Computed values

When Bi substituting for Ge in GeS2 in C2/m (1 in 12) is calculated with LDA, the total spin moment per cell is 0.989 μ_B and the largest atomic spin magnetic moment is 0.221 μ_B.
We ran PBEsol on GeC₃ in Imm2, No. 44 and found that its density of states N(E) averaged over approximately EF ± 0.2 eV is 0.015 states/eV per atom.
We ran LDA on Zn₄CuCdMg₂O₈ in Pm, No. 6 and found that its formation energy from the elements is -1.8 eV per atom.
We ran PBE on the (0001) surface of hexagonal close-packed Ti (7.0 Å thick layer) and found that its specific surface energy is 2.0 J/m^2. Experiment gives Ti (P63/mmc) a mean surface energy of 1.7 J/m².
When the (100) surface of BiSrO₂Cl in Cmcm, No. 63 (11.4 Å thick layer) is calculated with r²SCAN, the conduction band minimum below the vacuum level is 4.1 eV.
We ran HSE06@PBE on ordered Al₀.₅Ga₀.₅N in Pca2₁, No. 29 and found that its calculated energy band gap is 4.1 eV.
When the (001) surface of SnAgAu₂ in Cmcm, No. 63 (7.4 Å thick layer) is calculated with LDA (remark: doubtful), the density of states N(E) averaged over approximately EF ± 0.2 eV is 0.382 states/eV per atom.
We ran PBEsol on the (11-20) surface of LaI in P63/mmc (8.0 Å film) and found that its work function Φ is 2.2 eV.
We ran MACE-MPA-0 (machine-learned potential) on a neutral Li interstitial in InGa4AlN6 in P3m1 (36-atom cell, from the pure elements) and found that its defect formation energy is 0.1 eV.
When SrLi₄N₂ in I4₁/amd, No. 141 is calculated with PBEsol, the formation energy from the elements is -0.5 eV per atom.
We ran PBEsol on the (010) surface of AlTi in C2/m, No. 12 (13.2 Å thick layer) and found that its mean nearest-neighbor separation is 2.699 Å, its film thickness measured between the outermost atomic centers is 11.65 Å and its shortest interatomic distance is 2.625 Å.
We ran r2SCANh on a neutral selenium-on-tungsten antisite defect in 2H-WSe₂ (24 atoms per supercell) and found that its calculated widest gap in the density of states around EF is 0.414 eV and its calculated highest occupied to lowest unoccupied eigenvalue gap is 0.000 eV. Experimentally, undoped WSe2 (2H, P63/mmc) has a band gap of 1.2 eV.